First-principles data

Ba2SrZr3O9 (barium strontium zirconium oxide) [Cmmm, #65] / PBEsol / atomic volume 14.5 Å³ per atom
Ag4AlVO6 (silver aluminum vanadium oxide) [F222, #22], uniaxially strained by +3% along [010] / PET-OMat-S (machine-learned potential) / atomic volume 12.7 Å³ per atom
CoCdSb2S2 [Pm, #6] / PBEsol / atomic volume 20.6 Å³ per atom
BaPbZr2O6 [Pmm2] / PBE / atomic volume 15.1 Å³ per atom
Li2CuTlAs2 (lithium copper thallium arsenide) [R3m, #160], at p = 10 GPa / PBEsol / atomic volume 16.4 Å³ per atom
RhF3 (rhodium trifluoride) [R-3c, #167] / SevenNet-0 (machine-learned potential) / atomic volume 13.0 Å³ per atom [expt.: volume 11.64 Å³/atom (diffraction)]
Ta [Im-3m], at 1.5 GPa / revPBE / atomic volume 18.4 Å³ per atom [expt.: Ta (Im-3m) at ambient pressure: volume 18.01 Å³/atom (diffraction)]
Pt8GeSi3 [P2/m, #10], under biaxial strain of -0.5% in the (001) plane / PBE / atomic volume 16.1 Å³ per atom
Li2S (lithium sulfide) [Pn-3m, #224] / PBEsol / atomic volume 23.4 Å³ per atom [expt.: Li2S (Fm-3m): volume 15.62 Å³/atom (diffraction)]
RbAuSe (rubidium gold selenide) [Cmcm, #63], under biaxial strain of +1.6% in the (100) plane / PBEsol / atomic volume 33.0 Å³ per atom [expt.: unstrained RbAuSe (Cmcm): volume 31.76 Å³/atom (diffraction)]
K2SnGeI6 [Pm, #6] / PET-MAD-S 1.6 (machine-learned potential) / atomic volume 43.4 Å³ per atom
Ga2Al2P3Sb [Pm] / GFN1-xTB (tight binding) / atomic volume 22.9 Å³ per atom